Calculated properties

tetragonal HgNbO$_3$ (P4$_1$2$_1$2) by r2SCAN -> calculated E$_{gap}$ 3.11 eV
AgO (P42/mmc) by HSE06 -> calculated E$_{gap}$ 0.00 eV; vs observed: AgO (P21/c): band gap 1.1 eV (upper end of a quoted experimental range)
hexagonal ErInO$_3$ by r2SCAN -> dimensionless Fröhlich parameter α (electrons) 1.50, binding energy of the large electron polaron 98.4 meV, phonon-renormalised electron mass (Fröhlich polaron) 0.496 m_0, mean LO-phonon energy E$_{LO}$ 64 meV, high-frequency dielectric constant ε$_∞$ used in the polaron model 4.07, zero-frequency permittivity ε(0) used in polaron modelling 12.7
monoclinic Cu$_5$S$_2$Cl$_3$(011) surface (C2) by r2SCAN -> surface energy σ 0.27 J/m^2
tetragonal Cu$_3$ZnTe$_4$ (I-42m) by r2SCAN -> formation energy per atom -0.16 eV/atom
hexagonal BaAg$_2$ (P6/mmm) by r2SCAN -> intermediate-to-maximum principal plasma frequency ratio 1, solar absorption efficiency of a flat surface 42 %, −ε′/ε″ (1064 nm) 0.18, R(1064 nm) 56 %, absolute reflectance anisotropy between polarizations at 1064 nm 6 points
orthorhombic yttrium tungstate (Pbcn) by DD-r²SCANH with spin-orbit coupling -> calculated E$_{gap}$ 8.40 eV
tetragonal Ag$_2$HgZn$_2$ (I4/mmm) by r²SCAN+rVV10 -> volume per atom 16.7 Å3/atom